Calculations on SnSi4C5 (P3m1) (+1.6% biaxial strain in the (0001) plane) with GGA-PBEsol yield an a-axis length of 3.225 Å, a cell length c of 13.01 Å, a crystal density of 4.124 g/cm3, an average nearest-neighbor distance ⟨d_NN⟩ of 1.906 Å, a minimum first-shell distance around Sn of 2.067 Å and a first-shell Sn bond distance (max.) of 2.195 Å.
Calculations on AuBSe2 (P3m1, #156) (biaxially strained by -3% in the (0001) plane) with rSCAN (remark: doubtful) yield an average electron speed at the Fermi level of 9.529 10⁵ m/s.
Measurements on unstrained Fe5B2P (tetragonal, I4/mcm) find an ordered moment of 1.73 μB (for Fe, magnetization). Calculations on Fe5B2P (I4/mcm, #140) (biaxially strained by +4.5% in the (001) plane) with rev-vdW-DF2 yield a density of states within about 0.4 eV of the Fermi energy of 0.992 states/eV per atom, a spin polarisation in the vicinity of the Fermi level of -40.99 % and a maximum site-projected spin moment of 1.924 μB.
With PET-OMat-S (machine-learned potential), we obtain for Ga5N4As (R3m, #160) a lowest optical phonon frequency at Γ (imaginary shown as negative) of 58.37 cm-1.
Calculations on TiC (P63/mmc) with revPBE (remark: doubtful: it includes the strain energy of another functional's geometry) yield a total energy with respect to the NaCl-type structure of 225.4 meV per atom.
Experimentally, LaTe (Fm-3m) has a formation enthalpy of -279.2 kJ/mol (298 K, Knudsen effusion mass spectrometry). With r2SCAN+D3(BJ), we obtain for LaTe (lanthanum monotelluride) (Pm-3m, #221) (remark: doubtful: it includes the strain energy of another functional's geometry) an enthalpy of formation of -1.71 eV atom⁻¹.
Calculations on intermetallic Ti3Sn (Pm-3m, #221) with GGA-PBE yield a lowest optical phonon frequency at Γ (imaginary shown as negative) of 156.6 cm-1.
Calculations on GaAlB2N4 (Amm2) with GGA-PBEsol (remark: without LO-TO splitting) yield a highest optical phonon frequency at Γ of 940 cm-1.
Calculations on ordered AlSe0.5S0.5 (P-6m2, #187) with r2SCAN+rVV10 yield a computed direct gap E_g,dir of 2.681 eV.
Calculations on CsKNO8Cl (I-4m2, #119) with GGA-PBE yield an atomic volume of 17.6 A^3/atom.
Calculations on PbSiAs2 (P3m1, #156) with r2SCAN+D3(BJ) yield a density of states within about 0.2 eV of the Fermi energy of 0.066 states/eV per atom.
With TPSS, we obtain for ordered Ga0.6Al0.4Sb (C2, #5) (remark: doubtful: it includes the strain energy of another functional's geometry) an enthalpy of formation of -0.13 eV atom⁻¹.
When InTe (I4/mcm) is measured, the density is 6.29 g/cm³ (298 K). Calculations on InTe (P63/mmc) with PBE+D3(BJ) yield a crystal density of 5.749 g/cm3, an average nearest-neighbor distance ⟨d_NN⟩ of 2.814 Å, an a-axis length of 4.297 Å, a cell length c of 17.52 Å and an average nearest-neighbor distance at the 3-coordinate Te site of 2.850 Å.
Calculations on the indium chromium iron oxide InCr2Fe3O9 (Cmcm, #63) with PBE+U yield an a-axis length of 9.845 Å, a unit-cell edge length b of 5.690 Å and a cell length c of 12.12 Å.
With HSE06@PBE, we obtain for Cs4ZnHgCl8 (Pm) a computed direct gap E_g,dir of 4.463 eV.
In the lab, MgTiO3 (geikielite, R-3) shows a band gap of 3.7 eV. Calculations on MgTiO3 (magnesium titanate) (R-3c, #167) with optB88-vdW yield a computed band-gap energy of 2.42 eV.